With PBEsol, we obtain for rock-salt SrO (Fm3̄m, no. 225) (uniaxially strained by +1% along [001]) a volume of 17.0 Å³/atom. Experiment gives unstrained SrO (Fm-3m) a volume of 17.18 Å³/atom (diffraction). Calculations on Mg₅CuO₆ (Cmmm, no. 65) with BLYP yield a net moment of 0.00 μB/atom.